Computed values

* NbPtTe4 [P2/m], at 3 GPa: r2SCAN+D3(BJ) mean atomic volume 25 A^3/atom
* D022 NbAl3 [I4/mmm]: PET-OMAD-S (machine-learned potential) mean atomic volume 16 A^3/atom
* Ba2SrTi3O9 [Amm2], -1.2% biaxial strain in the (001) plane: MACE-MPA-0+D3(BJ) (machine-learned potential) E_strain 4.141 meV/atom, mean in-plane stress σ_∥ (positive = tensile) -4.448 GPa
* GeHf2O6 [C222], +0.5% biaxial strain in the (100) plane: PBE (remark: without LO-TO splitting) highest-frequency Γ mode without LO–TO splitting 951 cm⁻¹
* tetragonal rutile SnO2, at 8 GPa: PBEsol (remark: without LO-TO splitting) highest-frequency Γ mode without LO–TO splitting 781 cm⁻¹ [measured: SnO2 (rutile (cassiterite), P42/mnm) at ambient pressure: highest zone-centre phonon 773 cm⁻¹ (Raman)]
* TaWS2Se2 [P3m1]: vdW-DF-C09 (remark: doubtful: the average over energy may be far from the value at the Fermi level itself, and can even change the other way) density of states N(E) averaged over approximately E_F ± 0.2 eV 0.442 states/eV per atom
* Ga8SnGeO16 [P-1], -2% biaxial strain in the (010) plane: HSE06@PBE calculated minimum direct band gap 4.162 eV
* ordered In0.5Ga0.5N [P-4m2]: r2SCAN mean atomic volume 13 A^3/atom
* Ru5Pt3 [P-6m2], -2% biaxial strain in the (0001) plane: PBEsol mean atomic volume 14 A^3/atom
* HgNSe3 [C2/m]: vdW-DF-cx density of states N(E) averaged over approximately E_F ± 0.2 eV 0.351 states/eV per atom
* A15 Mo3Ga [Pm-3n], +1.5% uniaxial strain along [001]: rSCAN density of states N(E) averaged over approximately E_F ± 0.2 eV 0.434 states/eV per atom
* In2GaAsSb2 [Imm2]: PBEsol frequency of the lowest Γ-point optical mode (negative values denote imaginary frequencies) 37.95 cm⁻¹